DFT results

AlGaInP₃ (space group Imm2), under biaxial strain of +2% in the (001) plane, other dimensions fixed by MACE-MPA-0 (machine-learned potential) → ΔE vs. the undeformed cell 10.02 meV/atom, average in-plane stress (tensile positive) 3.387 GPa
NbWN2Cl2 (space group Cm), -1.2% biaxial strain in the (100) plane by PBE+D3(BJ) → average volume per atom 14.7 Å3/atom
Ge5Si3 (space group Pmm2), -0.75% uniaxial strain along [100] by DFT (r2SCAN) → longest Ge bond length in the first coordination shell 2.450 angstrom, average strain perpendicular to the loading direction 0.143 %
Mg4SeTe3 (space group P3m1), +1.5% biaxial strain in the (0001) plane, other dimensions held by r²SCAN+rVV10 → theoretical E_g 2.45 eV
spinel Rh₂MgO₄, under biaxial strain of +2% in the (111) plane, other dimensions fixed by DFT (PBEsol) → electron effective mass 0.82 m0
HfZrO₄ (HZO) (space group P4̄m2), +3% [110] uniaxial strain, lateral dimensions fixed by WC → theoretical E_g 3.92 eV
GeSiO₄ (space group P2₁2₁2), biaxially strained by +2.4% in the (100) plane by GW (G₀W₀@PBE) → theoretical minimum direct energy gap 4.903 eV
Al₂Nb₃Hf₃C₄ (space group P3̄m1), +0.75% strain applied along the [0001] axis by DFT (PBE) → average volume per atom 14.5 Å3/atom
InSbSeTe₂, 2D sheet, +6% in-plane biaxial strain by DFT (r2SCAN) → min. optical phonon freq. at Γ (imag. as negative) -50.24 1/cm
ZnTe (zinc telluride), biaxially strained by -3% in the (110) plane by PBEsol+D3(BJ) → average volume per atom 25.8 Å3/atom [lab value: unstrained ZnTe (F-43m): volume = 28.08 Å³/atom (diffraction)]
AlB2P2As (space group I-4m2) by DFT (PBE) → theoretical E_g 0.65 eV
CsCaH₃ (cesium calcium hydride) (space group Pm3̄m), biaxially strained by +2% in the (111) plane by DFT (LDA) → electron effective mass 0.43 m0
ZnMg₂O₃ (space group P3̄m1), biaxially strained by -1.6% in the (0001) plane by GW (G₀W₀@PBE) → theoretical E_g 5.21 eV
Co₅Ir (space group Cmmm), -2% strain applied along the [100] axis by DFT (PBEsol) → length of lattice vector a 3.476 angstrom, unit-cell parameter b 10.60 angstrom, cell length c 3.579 angstrom, crystallographic density D_x 12.27 g/cm^3, mean NN distance 2.441 angstrom, minimum first-shell coordination distance d_min of Co 2.409 angstrom
Na₄SnO₄ (sodium orthostannate) (space group P1̄), -1% strain applied along the [001] axis by DFT (PBE) → ΔE vs. the undeformed cell 0.300 meV/atom, σ (uniaxial, tension positive) -0.527 GPa
α-tungsten disilicide by SevenNet-l3i5 (machine-learned potential) → min. optical phonon freq. at Γ (imag. as negative) 231.4 1/cm
WMoO₆ (space group Amm2) by DFT (PBEsol) → electron effective mass 0.42 m0
Fe₂BiLaO₆ (space group R3) by TPSS → electron effective mass 2.07 m0
SnSc₂BaO₆ (space group P4/mmm) by rigid-ion Morse (force field) (remark: without LO-TO splitting) → highest phonon wavenumber at q = 0 (without LO–TO splitting) 934 1/cm
PdFe₃ (space group P3̄m1) by PET-OMat-S (machine-learned potential) (remark: without LO-TO splitting) → highest phonon wavenumber at q = 0 (without LO–TO splitting) 271 1/cm
Sn₂NiCo (space group Pmm2) by MACE-MPA-0 (machine-learned potential) (remark: doubtful: it relaxed to a cell whose proportions differ from the given one's by over 8%) → ΔH_f 0.04 eV per atom
InGaNAs (space group P3m1), +1% uniaxial strain along [0001] by PET-MAD-S 1.6 (machine-learned potential) → ΔE vs. the undeformed cell 0.909 meV/atom, σ (uniaxial, tension positive) 1.573 GPa
PtPdF8 (space group C2), +0.5% uniaxial strain along [100] by DFT (PBE) (remark: doubtful: the k-points may have missed a band edge, or a crossing of bands) → electron effective mass 3.92 m0
hexagonal nickel(II) selenide, 5 GPa by PET-OMat-S (machine-learned potential) (remark: without LO-TO splitting) → highest phonon wavenumber at q = 0 (without LO–TO splitting) 245 1/cm
ZrNb₂GeO₈ (space group Pmm2) by DFT (PBE) → DOS within ~0.4 eV of E_F 0.407 states/eV per atom
GeTe (germanium monotelluride), 2D sheet by PW91 (remark: without LO-TO splitting) → highest phonon wavenumber at q = 0 (without LO–TO splitting) 182 1/cm
CoVO4 (space group Cmmm), +1% biaxial strain in the (100) plane by DFT (PBE) → length of lattice vector a 6.210 angstrom, unit-cell parameter b 6.382 angstrom, cell length c 2.867 angstrom, crystallographic density D_x 5.082 g/cm^3, mean NN distance 1.891 angstrom, minimum first-shell coordination distance d_min of O 1.878 angstrom
Ru₃LaSi₂ (space group P6/mmm) by RPBE → theoretical E_g 0.00 eV [lab value: Ru3LaSi2 (phase not stated): band gap = 0 eV (a metal, no gap)]
1T-SnSSe by r²SCAN+D3(BJ)-ATM → electron effective mass 0.38 m0
Zn2STe (space group R3m), -1.6% biaxial strain in the (0001) plane by DFT (PBEsol) → average volume per atom 23.0 Å3/atom
YIn₃Sc₂N₆ (space group Cm) by PET-OMat-S (machine-learned potential) → min. optical phonon freq. at Γ (imag. as negative) 97.30 1/cm
PbSn₄S₃Te₂ (space group R3m) by DFT (PBE) → average volume per atom 28.5 Å3/atom